Simulation summary

| compound | space group | system | method | remark | result | experiment |
|---|---|---|---|---|---|---|
| Ir₂Pd₃ (001) | Immm | d_slab = 20.3 Å | PET-OMat-S (machine-learned potential) | - | surface energy σ 1.63 J m-2 | - |
| In5GaTe6 | - | sheet | PBE0@PBE | - | calculated bandgap energy 2.88 eV | - |
| BiFe₂LaO₆ | R3 | Ni on the Fe site (site 2 of 2), 1 out of 6 | PBE | - | calculated largest eigenvalue gap in the neighborhood of the Fermi level 0.404 eV; calculated gap between the highest occupied and lowest unoccupied levels 0.000 eV | undoped BiFe2LaO6 (orthorhombic perovskite, Pnma): band gap = 2.17 eV (ceramic, UV-Vis-NIR diffuse reflectance) |
| ε-InSe | - | two-dimensional crystal, number of layers: 3 | PBE+D3(BJ) | - | electron affinity 4.71 eV | InSe (layered, R3m): electron affinity = 4.45 eV (few layers) |
| ordered Sc₀.₅In₀.₅N | Pmmn | - | PBE | - | orientationally averaged effective hole mass (harmonic average) 0.575 mₑ | - |
| ordered Si₀.₅Ge₀.₅ (010) | Cm | 6.0 Å slab, dangling bonds saturated with H | BLYP | - | electron affinity 3.02 eV | - |
| KNaTe | F-43m | - | LDA | - | calculated bandgap energy 2.08 eV | - |
| BaO₃Ti | Pm3̄m | vanadium on the Ti site, doped with 25% vanadium | WC | - | calculated largest eigenvalue gap in the neighborhood of the Fermi level 1.263 eV; calculated gap between the highest occupied and lowest unoccupied levels 0.000 eV | undoped BaO3Ti (Pm-3m): band gap = 3.41 eV (thermal gap from high-temperature equilibrium conductivity (above 600 C), conductivity minimum vs PO2) |
| hexagonal CW | - | Se on the C site, -3% (0001) epitaxial strain, dopant fraction 1/18 | PBE | - | electronic density of states near the Fermi level (within about 0.4 eV) 0.116 states/eV per atom | - |
| As₂CrO₆ | P3̄1m | - | PBEsol | doubtful | magnetization M 0.44 Bohr magnetons per atom | - |
| Heusler MnNi₂Sb | Fm3̄m | - | LDA | - | electronic density of states near the Fermi level (within about 0.2 eV) 0.553 states/eV per atom; avg. Fermi velocity vF 4.444 10⁵ m/s; spin polarization near EF -11.03 %; max. atomic spin moment ms 3.763 Bohr magnetons | - |
| hexagonal GaInO₃ | - | Ge on the In site, doped with 16.7% germanium | WC | doubtful | calculated largest eigenvalue gap in the neighborhood of the Fermi level 0.994 eV | undoped GaInO3 (β-Ga2O3 type, C2/m): band gap = 3.3 eV (approximate) |